First-principles data

According to WC, Bi2O2Se in I4/mmm has a calculated lowest direct bandgap of 1.419 eV. According to DFT-PBEsol, rhombohedral ordered In₀.₂Sc₀.₂Al₀.₆N in R3m (-2.4% axial strain in the [0001] direction) has a calculated lowest direct bandgap of 1.734 eV. According to hybrid DFT (HSE06), tetragonal ordered Ga₀.₂₅Al₀.₇₅N in P4̄m2 (biaxially strained by -3.6% in the (001) plane) has a calculated lowest direct bandgap of 4.782 eV. Experiment gives Ga0.25Al0.75N (alloy, wurtzite, P63mc) a band gap of 5.25 eV (film, 300 K, deep-UV photoluminescence). According to DFT-PBEsol, trigonal BaSrSeSO₈ in P3m1 (biaxially strained by -1% in the (101̄0) plane) has a calculated lowest direct bandgap of 4.104 eV. According to SCAN0, cubic Rb₂KIrO₆ in Fm3̄m has a calculated lowest direct bandgap of 2.157 eV and an optical transition energy (median) of 3.732 eV. At the hybrid DFT (HSE06) level, BeZn3SeTe3 in Pmm2 shows a calculated lowest direct bandgap of 2.271 eV. According to hybrid DFT (HSE06), rhombohedral BeCuP in R3̄m has a calculated lowest direct bandgap of 2.233 eV. According to WC, tetragonal RbMgBi in P4/nmm has a calculated lowest direct bandgap of 0.369 eV. At the hybrid DFT (HSE06) level, tetragonal Cs₂MgCl₄ in I4/mmm shows a calculated lowest direct bandgap of 6.343 eV. According to hybrid DFT (HSE06), orthorhombic ordered AlP₀.₄As₀.₄Sb₀.₂ in Imm2 (at a pressure of 6 GPa) has a calculated lowest direct bandgap of 1.530 eV. According to hybrid DFT (HSE06), AgGaS2 in P3m1 has a calculated lowest direct bandgap of 2.118 eV. Experiment gives AgGaS2 (chalcopyrite, I-42d) a band gap of 2.55 eV. According to DFT (LDA), triclinic AuSH in P1̄ has a calculated lowest direct bandgap of 1.317 eV. According to hybrid DFT (HSE06), hexagonal ordered Ge₀.₂₅Si₀.₇₅ in P6̄m2 has a calculated lowest direct bandgap of 1.361 eV. According to rVV10, triclinic CuAgAl₂C₂O₂Cl₈ in P1 (+0.75% axial strain in the [010] direction) has a calculated lowest direct bandgap of 3.420 eV. According to r²SCANh, CsRbY2Se4 in P-6m2 has a calculated lowest direct bandgap of 3.672 eV. At the hybrid DFT (HSE06) level, orthorhombic Mg₂GeO₄ in Imma shows a calculated lowest direct bandgap of 5.072 eV. When Mg2GeO4 (spinel, Fd-3m) is measured, the optical gap is 5.1 eV (film, spectroscopic ellipsometry). At the r²SCAN+D3(BJ) level, pyrochlore Y₂Hf₂O₇ in Fd3̄m shows a calculated lowest direct bandgap of 3.739 eV. At the r²SCAN+D3(BJ)-ATM level, Mg3Te2S in Cc (at 1.5 GPa) shows a calculated lowest direct bandgap of 3.073 eV. According to RS-DDH, Cd5S4Se in Imm2 has a calculated lowest direct bandgap of 2.035 eV. According to hybrid DFT (HSE06), rhombohedral LuAlB₂O₆ in R3̄ has a calculated lowest direct bandgap of 7.904 eV. At the TASK level, Mg2ZnCdSn2O8 in Imm2 shows a calculated lowest direct bandgap of 3.420 eV. At the GW (G₀W₀@r²SCAN) level, rhombohedral Y₂Ga₂AlN₅ in R3̄m shows a calculated lowest direct bandgap of 2.318 eV. According to DFT (r2SCAN), orthorhombic MgSiPSb in I2₁2₁2₁ (at the lattice parameters of MgSiPAs) has a calculated lowest direct bandgap of 0.746 eV. According to mBJ, orthorhombic Sc₆InN₇ in Immm has a calculated lowest direct bandgap of 1.463 eV.